DFT results

According to DFT (r2SCAN), CaIr2As2 (P4/nmm, #129) has a CIE 1976 lightness of 76, an a* coordinate in CIELAB color space of 1, a color parameter b* of 11 and a chroma (C*ab) of 11. At the DFT (r2SCAN) level, SrCa2Au3 (Cmmm, #65) shows a calculated band gap including spin-orbit coupling of 0.00 eV. At the r2SCAN+rVV10 level, VS3 (P21/m, #11) shows a net magnetization of 0.019 T and a spin polarization at the Fermi level of 6 %. At the DFT (r2SCAN) level, Sc4AuC2Bi (P-6m2, #187) shows a reflectance at a wavelength of 450 nm of 50 %, a reflectance at a wavelength of 550 nm of 48 %, a reflectance at a wavelength of 633 nm of 43 % and a reflectance at a wavelength of 650 nm of 41 %. At the r2SCAN+U+rVV10 level, NaTl2MnBr6 (P-1) shows a hole effective mass along a direction 6° from [1−1−1] of 1.5 m_0, a hole effective mass at 15° from the a axis of 2.9 m_0 and a hole effective mass along a direction 16° from [01−1] of 3.6 m_0. At the DFT (r2SCAN) level, ScCu2Zn9 (I41/amd, #141) shows a reflectance at a wavelength of 450 nm of 61 %, a reflectance at a wavelength of 550 nm of 58 %, a reflectance at a wavelength of 633 nm of 62 % and a reflectance at a wavelength of 650 nm of 62 %. According to DFT (r2SCAN), La3Ir7Cu2 (R-3m) has a reflectance at a wavelength of 450 nm of 56 %, a reflectance at a wavelength of 550 nm of 62 %, a reflectance at a wavelength of 633 nm of 65 % and a reflectance at a wavelength of 650 nm of 66 %. According to r2SCAN+U shifted to the HSE06 gap, Mg2NiF6 (P42/mnm, #136) has a direct absorption edge (α = 1 μm⁻¹) of 7.03 eV, a calculated blueshift of the absorption onset from the bandgap of 0.39 eV, a direct absorption edge (α = 10 μm⁻¹) of 7.08 eV, an α_dir(589 nm) of 0.00 per μm and an ideal solar cell efficiency for a 0.5 μm thick absorber with direct absorption only of 0.0 %. According to r2SCAN shifted to the HSE06 gap, CaAcPH2 (Cmcm, #63) has a calculated blueshift of the absorption onset from the bandgap of 0.43 eV, a direct absorption edge (α = 10 μm⁻¹) of 2.42 eV, an α_dir(589 nm) of 5.3 per μm and an ideal solar cell efficiency for a 0.5 μm thick absorber with direct absorption only of 23.1 %. At the r2SCAN+U level, CaNi(CO3)2 (R-3) shows a second-order elastic constant C15 of -13.5 GPa. At the DFT (r2SCAN) level, CaPd2In2 (P21/m, #11) shows a second-order elastic constant C11 of 160 GPa, a second-order elastic constant C12 of 62.7 GPa, a second-order elastic constant C13 of 56.4 GPa, a second-order elastic constant C22 of 124 GPa, a second-order elastic constant C23 of 50.7 GPa and a second-order elastic constant C33 of 95.0 GPa. According to DFT (r2SCAN), MgPd2Al3 (P6/mmm, #191) has a cell volume per atom of 16.8 A^3/atom. At the DFT (r2SCAN) level, Ag8Te3Se (P1) shows an n-type DOS effective mass of 0.29 m_0, an effective conduction band density of states (300 K) of 3.9e+18 cm⁻³, a splitting between the lowest and second-lowest conduction bands of 0.93 eV, a hole mass of 0.72 m_0, a valence band DOS mass of 2.0 m_0 and a 300 K effective density of valence-band states NV of 6.9e+19 cm⁻³. At the DFT (r2SCAN) level, Ca2Rh3 (Immm) shows a calculated band-gap energy of 0.00 eV. At the r2SCAN+U level, FeHfF6 (P-1, #2) shows a shortest Hf–F bond length of 2.00 Å and a shortest Fe–F bond length of 2.03 Å. At the DFT (r2SCAN) level, BaMgAlSi2 (I-4m2) shows a bulk modulus of 54 GPa. According to DFT (r2SCAN), Pt4Ag5 (Cm, #8) has a bulk modulus of 159 GPa. According to r2SCAN+rVV10, TaS4 (C2/c, #15) has a Pugh ratio (K/G) of 2.09, a P-wave velocity VP of 2.90 km/s, a transverse wave speed cT of 1.57 km/s, an average sound velocity of 1.75 km/s, a Debye temp. of 185 K and a glass limit of κ_lat of 0.42 W/mK. According to DFT (r2SCAN), LaRu2 (P63/mmc) has an unscreened Drude ħω_p of 3.63 eV, a minimum unscreened plasma energy over polarizations of 3.47 eV, a position of the lowest plasmon resonance of 10.77 eV, a localized surface plasmon resonance quality factor −ε1/ε2 at 633 nm of 0.23, a fraction of incident sunlight absorbed by an opaque specimen of 34 % and a VLT (10 nm film) of 14 %. At the r2SCAN+rVV10 level, WTe2 (tungsten ditelluride) (C2/m, #12) shows a second-order elastic constant C11 of 32.6 GPa, a second-order elastic constant C12 of 16.6 GPa, a second-order elastic constant C13 of 21.2 GPa, a second-order elastic constant C22 of 126 GPa, a second-order elastic constant C23 of 43.3 GPa and a second-order elastic constant C33 of 160 GPa. At the DFT (r2SCAN) level, Na2AlOsO6 (Fm-3m, #225) shows an Os-site μ_spin magnitude (incl. SOC) of 0.00 Bohr magnetons. As measured, La2Ni7 (P63/mmc) has a saturation moment per atom of 0.06778 μB (polycrystal, in a saturating field, 5 K, magnetisation to 9 T). At the DFT (r2SCAN) level, La2Ni7 (P63/mmc) shows a net magnetization of 0.12 T and a spin polarization at the Fermi level of -39 %. According to DFT (r2SCAN), KHF2 (potassium bifluoride) (R-3m, #166) has an n-type DOS effective mass of 0.66 m_0, an effective conduction band density of states (300 K) of 1.3e+19 cm⁻³, a splitting between the lowest and second-lowest conduction bands of 4.14 eV, a hole mass of 8.4 m_0, a valence band DOS mass of 19 m_0 and a 300 K effective density of valence-band states NV of 2.1e+21 cm⁻³. At the DFT (r2SCAN) level, Ba2RuO5(OH) (Cm, #8) shows a calculated Eg (direct) of 0.25 eV.